First-principles data

| crystal | symmetry | system | functional | remark | cell volume per atom [A^3/atom] | experiment |
|---|---|---|---|---|---|---|
| B2PAs | P-4m2 | -3.6% uniaxial strain along [100] | GFN1-xTB (tight binding) | - | 12.2 | - |
| InAl2GaAsBi3 | Pm | at 1 GPa | SOGGA | - | 29.8 | - |
| Na3VS2Se2 | Fmm2 | - | r2SCAN+rVV10 | - | 22.8 | - |
| ScRhCuSi | F-43m | - | OFR2 | - | 14.1 | - |
| RbAuF4 | Immm | - | WC | - | 16.9 | RbAuF4 (I4/mcm): volume = 18.86 Å³/atom (diffraction) |
| SiO2 | I-42d | - | BKS (force field) | doubtful | 16.9 | SiO2 (P3121): volume = 12.58 Å³/atom (diffraction) |
| Fr2PIBr4 | I4mm | - | GGA-PBEsol | - | 40.2 | - |
| Sr3CaN2Br2 | R-3m | - | GGA-PBEsol | - | 22.7 | - |